First-principles data

compound; space group; case; functional; computed lowest direct band-gap energy E_dir [eV]; lab value
NaY2AgSe4; P2/m; at 2 GPa; TASK; 2.979; -
chalcopyrite ZnSiP2; I-42d; +2% biaxial strain in the (100) plane; DD-r2SCANH; 2.119; unstrained ZnSiP2 (chalcopyrite, I-42d): smallest direct gap = 2.96 eV (298 K, at Gamma)
hexagonal CdS; -; uniaxial strain ε = -2% along [0001]; B3PW91; 2.542; unstrained CdS (P63mc): band gap = 2.4 eV (bulk)
LiO; C2/m, #12; uniaxial strain ε = -2.4% along [010]; PBE0-1/3; 6.809; unstrained LiO (P63/mmc): optical gap = 3.0 eV (powder, 295 K, UV/Vis diffuse reflectance)